Simulation summary

[GGA-PBEsol] ordered PbS0.5Se0.5 (No. 166), neutral missing lead atom (v_Pb), simulation box of 28 atoms: mean outward relaxation of the nearest neighbours around the defect = 0.119 angstrom, maximum host-atom displacement Δr_max = 0.177 angstrom
[GGA-PBE] HfTi2N3 (No. 164), niobium-for-hafnium substitution (Nb_Hf), on 1 of 4 sublattice sites: average DOS within approximately ±0.4 eV of the Fermi level = 0.391 states/eV per atom
[HSE] Hg3S2Te (No. 156), (11-20) facet, slab thickness = 8.5 Å: ionization potential = 5.67 eV
[GGA-PBEsol] Cd5S4Se (Imm2), (100) surface, 8.3 Å film: specific surface energy = 0.40 J/m²
[WC] InAlNSb (No. 156), (11-20) facet, slab thickness = 3.9 Å: specific surface energy = 0.31 J/m²
[PBE+D3] GeSiO4 (Pc), (010) surface, 10.2 Å film: specific surface energy = 1.54 J/m²
[GGA-PBEsol] Zn2AsBr (No. 160), (11-20) facet, slab thickness = 10.1 Å: ionization potential = 4.98 eV
[PET-MAD-S 1.6 (machine-learned potential)] Ge (No. 194), (10-10) facet, slab thickness = 10.3 Å (remark: doubtful: the cells may differ in a second way, such as a distortion that only some of them made, so their differences needn't come from the stated change): specific surface energy = 0.27 J/m² [measured: Ge (Fd-3m): surface energy = 1.06 J/m² ({111} implied)]
[LDA] Pt5S5Se3Te2 (Cm) (remark: doubtful: it includes the strain energy of another functional's geometry): formation energy per atom = -0.41 eV atom⁻¹
[revPBE] HfSiO4 (No. 3) (remark: doubtful: it includes the strain energy of another functional's geometry): formation energy per atom = -2.84 eV atom⁻¹ [measured: HfSiO4 (hafnon (zircon structure), I41/amd): formation enthalpy = -2050.6 kJ/mol (298 K, drop solution calorimetry)]
[GGA-PBEsol] rock-salt TaC, (0 0 1) facet, slab thickness = 8.9 Å: average DOS within approximately ±0.2 eV of the Fermi level = 0.319 states/eV per atom
[GLLB-SC] BN (No. 187), isolated sheet, 3 monolayers: computed minimum direct band gap = 7.677 eV [measured: BN (hexagonal (layered), P63/mmc): smallest direct gap = 6.42 eV (film, 300 K, photocurrent excitation spectroscopy)]
[PBE+D3(BJ)] Sn3SeS5 (No. 146), isolated sheet, 1 monolayer: computed minimum direct band gap = 1.697 eV
[PET-OMat-S (machine-learned potential)] fcc Co, (1 1 1) facet, slab thickness = 4.0 Å: specific surface energy = 2.03 J/m² [measured: Co (Fm-3m): mean surface energy = 1.95 J/m² (solid-vapour, near melting point)]
[LDA] GaAl2P3 (No. 119), (1 0 0) facet, slab thickness = 3.9 Å: electron affinity (EA) = 3.82 eV
[GGA-PBEsol] SrAl4, (100)-cut slab, ca. 11 Å thick, outermost aluminum exchanged for tin: average DOS within approximately ±0.2 eV of the Fermi level = 0.460 states/eV per atom
[GGA-PBEsol] CsMn2P2 (I4/mmm), neutral P interstitial, 25-atom cell, from the pure elements (remark: doubtful: the run may have ended in a false, metastable or unconverged electronic or spin state): energy of formation = 0.96 eV
[LDA] MoCr2Ge6 (No. 21), (0 0 1) facet, slab thickness = 6.7 Å (remark: doubtful): work function Φ = 4.45 eV
[GGA-PBE] Bi2S2Se, isolated sheet: a-axis lattice constant = 4.089 angstrom, average nearest-neighbour interatomic distance = 2.845 angstrom, height difference Δz between the highest and lowest atoms = 6.747 angstrom, S–neighbour distance averaged over the 3 closest atoms = 2.877 angstrom
[MACE-MPA-0 (machine-learned potential)] K2AgBi (Cmcm): mean atomic volume = 36.6 Å^3/atom [measured: K2AgBi (C2221): volume = 35.01 Å³/atom (diffraction)]
[MS2] tetragonal scheelite BiVO4 (I41/a), neutral O vacancy, 24-atom cell: total magnetization of the cell = 2 μB, highest spin magnetic moment among all atomic sites = 0.900 μB
[GGA-PBE] CoNi2Si6 (No. 71): average DOS within approximately ±0.4 eV of the Fermi level = 0.168 states/eV per atom
[HSE06@PBE] CuAu-I Ga0.5Al0.5As: computed band-gap energy = 1.56 eV
[rSCAN] InGaSe2 (P63mc), sheet, 1 layer (remark: doubtful): ionization potential = 6.18 eV
[GGA-PBE] Ta2Nb2TiC5 (No. 8), neutral missing carbon atom (v_C) (site 4 of 5), 30-atom supercell, referenced to the pure elements: energy of formation = 0.24 eV
[GGA-PBE] In2Ga2AlAs5 (No. 160): formation energy per atom = -0.30 eV atom⁻¹
[MACE-MPA-0 (machine-learned potential)] Na3BiO4 (No. 121), (1 0 0) facet, slab thickness = 7.9 Å: specific surface energy = 0.66 J/m²
[PBE+D3(BJ)] ZrGeS3Se (No. 156): average DOS within approximately ±0.4 eV of the Fermi level = 0.135 states/eV per atom
[LDA] SnOS (No. 198), (0 0 1) facet, slab thickness = 8.6 Å: ionization potential = 6.13 eV
[GGA-PBE] HfZr3CN3 (No. 160): average DOS within approximately ±0.4 eV of the Fermi level = 0.299 states/eV per atom
[PBE0] In3Ga3Sb5As (No. 8) (remark: doubtful: it includes the strain energy of another functional's geometry): alloy formation enthalpy from the R3m parent compounds InGaSb2 and InGaAs2 = -7.930 meV atom⁻¹
[GGA-PBEsol] O2-type LiCoO2, (11-20) facet, slab thickness = 7.0 Å: work function Φ = 4.44 eV [measured: LiCoO2 (R-3m): work function = 4.36 eV (p-type)]